Compound  Space group  Case  Theory  Calculated band-gap energy [eV]  experiment
Mo2V2S5Se3  P3m1  -1.6% uniaxial strain along [1-100]  PBE+D3(BJ)  0.00  -
NiMn  R-3m  -1.5% biaxial strain in the (0001) plane  LDA  0.00  unstrained NiMn (L1_0, P4/mmm): band gap 0 eV (a metal, no gap)
wurtzite GaAs  P63mc  -  GLLB-SC  0.96  GaAs (zincblende, F-43m): band gap 1.42 eV (300 K, spectroscopic ellipsometry)
ZnV2O6  C2  at 15 GPa  r2SCAN  2.29  ZnV2O6 (C2): optical gap 2.09 eV (from a Tauc plot for an indirect gap, at an unstated temperature, by diffuse reflectance, on a powder)
In2AuGaP4  Pmm2, #25  -  LDA  0.00  -
HfMoO5  C2/m  Cm order with 86% unlike pairs  HSE06  3.27  -
Hf2Zr3O10  C2/m  -  PBE0@PBE  6.17  -
PdNi3Si4  Pm, #6  +2% biaxial strain in the (100) plane, other dimensions held  PBE  0.00  -
ilmenite CdTiO3  R-3  -  LAK  3.54  CdTiO3 (R-3): band gap 4.0 eV (film, 151.04 nm, UV-Vis transmission)
SnBiSbTe4  -  sheet, +2% uniaxial strain in its plane, at right angles to a shortest lattice vector  HSE06@PBE  0.89  -
Ru3Co5  Pmm2, #25  -1.5% biaxial strain in the (010) plane  LDA  0.00  -
GaN  -  +1% biaxial strain in the (0001) plane, other dimensions held  HSE06@PBE  3.06  unstrained GaN (wurtzite, P63mc): band gap 3.4 eV (at Γ)
NbV  Cmmm, #65  +2.25% shear strain between [100] and [001]  PBE  0.00  -
α-PbO2-type SnO2  -  -  HSE06@PBE  3.07  SnO2 (Pbcn): band gap 3.74 eV (film, optical transmission)
MoNbAl4  P2, #3  -  LDA  0.00  -
cubic perovskite CsPbF3  -  -0.75% biaxial strain in the (001) plane  HSE06@PBE  3.88  -
HfSi5N8  Pm, #6  on the lattice of GeSi5N8  PBE0@PBE  5.26  -
W3MoO12  P4  -2% biaxial strain in the (001) plane  PBE  0.97  -
Ge2Sb2Te5  Cm, #8  -2% biaxial strain in the (001) plane  vdW-DF-cx  0.00  unstrained Ge2Sb2Te5 (phase not stated): optical gap 0.5 eV (polycrystal, optical absorption)
3C-SiC  F-43m, #216  -  GW (G0W0@PBE)  2.24  band gap 2.3 eV (3C, indirect)
BaMgPt6O8  Pm-3, #200  -  LDA  0.00  -
h-BN  P63/mmc  -1.5% biaxial strain in the (0001) plane, other dimensions held  HSE06@PBE  4.95  unstrained BN (hexagonal, P63/mmc): band gap 6.4 eV (approximate)
HfSiO4  Ima2, #46  at 3 GPa  HSE06  6.00  HfSiO4 (amorphous) at ambient pressure: band gap 6.0 eV
Mg3SSe2  P3m1, #156  -1.5% uniaxial strain along [11-20]  PBE0@PBE  4.15  -